First-principles data

Within LDA, β-dimolybdenum nitride (+0.8% strain applied along the [110] axis) is found to have a near-Fermi-level density of states (DOS, window half-width ≈ 0.2 eV) of 0.711 states/eV per atom.
Experiment gives unstrained Fe3Ge (Pm-3m) an ordered moment of 2.2 μB (for Fe, by magnetisation measurements). D03 Fe3Ge (ε_biax = +2% in the (110) plane) was studied in HLE17, where its near-Fermi-level density of states (DOS, window half-width ≈ 0.2 eV) equals 0.709 states/eV per atom, its mean Fermi speed equals 3.595 10⁵ m/s, its spin polarisation near the Fermi level equals -53.92 % and its largest on-site spin moment equals 2.655 Bohr magnetons.
Within vdW-DF-cx, 1T-vanadium disulfide (P = 6 GPa) is found to have a near-Fermi-level density of states (DOS, window half-width ≈ 0.2 eV) of 0.684 states/eV per atom and a mean Fermi speed of 3.409 10⁵ m/s.
Within PBEsol, β-diniobium carbide (shear strain of +1.12% between the [11-20] and [1-100] directions) is found to have a near-Fermi-level density of states (DOS, window half-width ≈ 0.2 eV) of 0.437 states/eV per atom, an E_strain of 0.718 meV per atom and a shearing stress of 1.461 GPa.
Within vdW-DF3-opt2, Hf2ZrSeTe5 (#156) is found to have a near-Fermi-level density of states (DOS, window half-width ≈ 0.2 eV) of 0.256 states/eV per atom.
W2N3Br3 (#6) was studied in optB88-vdW, where its near-Fermi-level density of states (DOS, window half-width ≈ 0.2 eV) equals 0.371 states/eV per atom.
the Ba-In-Sn compound Ba2In7Sn (#115) was studied in PBEsol, where its near-Fermi-level density of states (DOS, window half-width ≈ 0.2 eV) equals 0.291 states/eV per atom.
Sc5CoGa4 (P4/mmm) was studied in PBEsol+SOC, where its near-Fermi-level density of states (DOS, window half-width ≈ 0.2 eV) equals 0.436 states/eV per atom, its largest on-site spin moment equals 0.784 Bohr magnetons and its maximum absolute local orbital moment equals 0.037 Bohr magnetons.